NiCo4Pd (P2/m) was studied in PET-OMat-S (machine-learned potential), where its V/N equals 12 Å³/atom.
Within HSE06, tetragonal TlInTe2 (I4/mcm) (at 6 GPa) is found to have a calculated minimum direct energy gap of 0.523 eV.
Within B1WC, zinc tungstate (C2/c) is found to have a calculated minimum direct energy gap of 4.643 eV.
Within PET-OMat-S (machine-learned potential), Sc3SeP2 (Immm) is found to have a ΔEf of -1.6 eV atom⁻¹.
In2Te (C2/m) (-4.5% biaxial strain in the (001) plane, other dimensions held) was studied in PBEsol, where its density of states N(E) averaged over approximately EF ± 0.2 eV equals 0.344 states/eV per atom, its strain energy Es equals 36.97 meV per atom and its half-trace of the in-plane stress tensor (compression negative) equals -4.421 GPa.
Within HSE06+D3, hafnium diselenide (R-3m) (-3% biaxial strain in the (0001) plane) is found to have a calculated minimum direct energy gap of 2.081 eV, a strain energy Es of 22.02 meV per atom and a half-trace of the in-plane stress tensor (compression negative) of -4.693 GPa. Experimentally, unstrained HfSe2 (1T, P-3m1) has a smallest direct gap of 2.02 eV (reflectivity).
WNbCSi (Pmm2) was studied in PET-MAD-S 1.6 (machine-learned potential), where its ΔEf equals -0.1 eV atom⁻¹.
Nb5Cr (Cmmm) (at 15 GPa) was studied in PET-OMat-S (machine-learned potential), where its V/N equals 16 Å³/atom.
Fr2CuAgTiTe4 (C222) was studied in HISS+SOC (remark: without LO-TO splitting), where its highest phonon wavenumber at q = 0 (without LO–TO splitting) equals 291 cm^-1.
magnesite (magnesium carbonate) was studied in WC, where its V/N equals 9 Å³/atom. As measured, it has a volume of 9.31 Å³/atom (diffraction).
Ti4Si3Pt (Cmmm) (on the lattice of Ti4Si3Ge) was studied in PBEsol, where its calculated electronic band gap equals 0.0 eV.
Ag5AuCu2 (I4/mmm) was studied in EAM (force field), where its G_Hill equals 39.84 GPa, its E_Hill equals 107.8 GPa, its C11 equals 189.6 GPa, its C12 equals 70.38 GPa, its C13 equals 106.5 GPa and its C33 equals 150.9 GPa.
CaNa2S2 (P-3m1) was studied in PBEsol+D3(BJ), where its V/N equals 21 Å³/atom.
Within N12, ordered Sc0.5Al0.5N (P4/mmm) is found to have a lowest zone-center optical phonon frequency (negative if imaginary) of 193.1 cm^-1.
Ba2Nb2O7 (C2/m) (+3% uniaxial strain along [010], other dimensions held) was studied in evGW0@r2SCAN, where its calculated minimum direct energy gap equals 5.959 eV.
CdO (Fm-3m) (-1.2% biaxial strain in the (001) plane) was studied in HSE06 (remark: without LO-TO splitting), where its highest phonon wavenumber at q = 0 (without LO–TO splitting) equals 282 cm^-1. Experiment gives unstrained CdO (rocksalt, Fm-3m) a highest zone-centre phonon of 262 cm⁻¹ (infrared measurements).
orthorhombic CuGeO3 (Pmma) (-1.5% uniaxial strain along [010]) was studied in rVV10 (remark: not the ground state), where its total magnetic moment per atom equals 0.2 μB/atom.
Y2RuNiZn (Imm2) was studied in TM (remark: doubtful: it includes the strain energy of another functional's geometry), where its ΔEf equals -0.4 eV atom⁻¹.
Ba3SrHf2Se8 (C2) was studied in PBEsol, where its average electron effective mass equals 1.86 mₑ.
beta-cristobalite-type GeO2 (I-42d) (+1% biaxial strain in the (001) plane) was studied in PBEsol+D3, where its V/N equals 15 Å³/atom. Experiment gives unstrained GeO2 (P42/mnm) a volume of 9.26 Å³/atom (diffraction).
Within vdW-DF-cx, full-Heusler TiCo2Ge is found to have a density of states N(E) averaged over approximately EF ± 0.2 eV of 0.688 states/eV per atom, a mean Fermi velocity ⟨vF⟩ of 1.991 10⁵ m/s, a spin polarization ratio near the Fermi energy of -11.31 % and a largest local magnetic moment (spin contribution) of 0.851 μB.
Within PBEsol, NaGaAsH (P3m1) is found to have a calculated electronic band gap of 1.3 eV.
Al6MoWCo4 (I4/mmm) was studied in PBEsol+SOC, where its density of states N(E) averaged over approximately EF ± 0.4 eV equals 0.665 states/eV per atom and its largest local magnetic moment (spin contribution) equals 0.026 μB.
zinc-blende BeS (F-43m) (+1% biaxial strain in the (110) plane) was studied in mBEEF, where its strain energy Es equals 1.892 meV per atom and its half-trace of the in-plane stress tensor (compression negative) equals 2.241 GPa.